Calculated properties

Q: What does r2SCAN give for hexagonal Ga1 Hf2 (P6_3/mmc, no. 194)?
A: The formation energy from the elements is -0.4 eV per atom.

Task: estimate the r2SCAN+rVV10 result for CoSCl (Pmmn).
Answer: unsigned quadrupole coupling constant (QCC) of S 6.25 MHz, highest-frequency S NQR line 3.15 MHz, EFG V_zz (Cl) -15.2 ×10²¹ V/m², asymmetry parameter of the electric field gradient at Cl 0.09, unsigned quadrupole coupling constant (QCC) of Cl 30.0 MHz and highest-frequency Cl NQR line 15.0 MHz

Task: estimate the r2SCAN result for rhombohedral Al1 Au4 La1 Mg2 (R-3m, no. 166).
Answer: ρλ product along the least favorable axis 20.6 ×10⁻¹⁶ Ω m²

Q: What does r2SCAN give for cubic Ba4 La1 O12 Zr3 (Im-3m, no. 229)?
A: The single-crystal elastic constant C11 is 256 GPa, the single-crystal elastic constant C12 is 66.2 GPa and the single-crystal elastic constant C44 is 62.4 GPa.

Q: What does HSE06 give for KTaN2 (I-42d)?
A: The calculated band gap is 3.7 eV.
In experiments on KTaN2 (Pbca), the band gap is 2.5 eV (powder, diffuse reflectance).

Q: What does r2SCAN+rVV10 give for tetragonal Fe1 Mn1 Se2 (P-4m2, no. 115)?
A: The slope of E_g versus pressure is -23.0 meV/GPa, the calculated volume deformation potential of the band gap a_V is 0.51 eV, the calculated volume deformation potential of the minimum direct band gap is 0.51 eV, the logarithmic derivative of the magnetic moment with respect to volume is 0.19 and the bulk modulus under hydrostatic loading is 22.1 GPa.

Q: What does r2SCAN give for orthorhombic Cu2 Mg1 Y6 (Immm, no. 71)?
A: The Y-4d N(E_F) per eV per Y atom is 0.92 and the Cu-3d N(E_F) per eV per Cu atom is 0.075.

Task: estimate the r2SCAN+rVV10 result for triclinic Ag1 Cl8 Li2 Np1 (P-1, no. 2).
Answer: size of the spin moment per silver atom with spin-orbit interaction included 0.37 Bohr magnetons, size of the spin moment per neptunium atom with spin-orbit interaction included 2.65 Bohr magnetons and net spin moment μ_S from a spin-orbit calculation 1.88 μB per formula unit

Q: What does r2SCAN give for Tl2MnInO6 (P1)?
A: The Mn–O nearest-neighbor distance is 1.91 Å, the In–O nearest-neighbor distance is 2.11 Å and the Tl–O nearest-neighbor distance is 2.15 Å.

Q: What does r2SCAN give for tetragonal Mn1 Ru1 V2 (P4/mmm, no. 123)?
A: The K_0 is 133 GPa.

Task: estimate the r2SCAN+rVV10 result for monoclinic Cr1 Se4 Tl2 Zn2 (C2/m, no. 12).
Answer: effective mass of holes at an angle of 22° to [101] 0.82 m0, hole mass along the b-axis 2.3 m0 and effective mass of holes at an angle of 19° to [10−1] 18 m0

Task: estimate the r2SCAN result for orthorhombic Cu1 S3 Sm1 Sr1 (Pnma, no. 62) (remark: 4f levels left out).
Answer: slope of E_g versus pressure -9.4 meV/GPa, calculated volume deformation potential of the band gap a_V 0.53 eV, calculated volume deformation potential of the minimum direct band gap 0.53 eV and bulk modulus under hydrostatic loading 57.1 GPa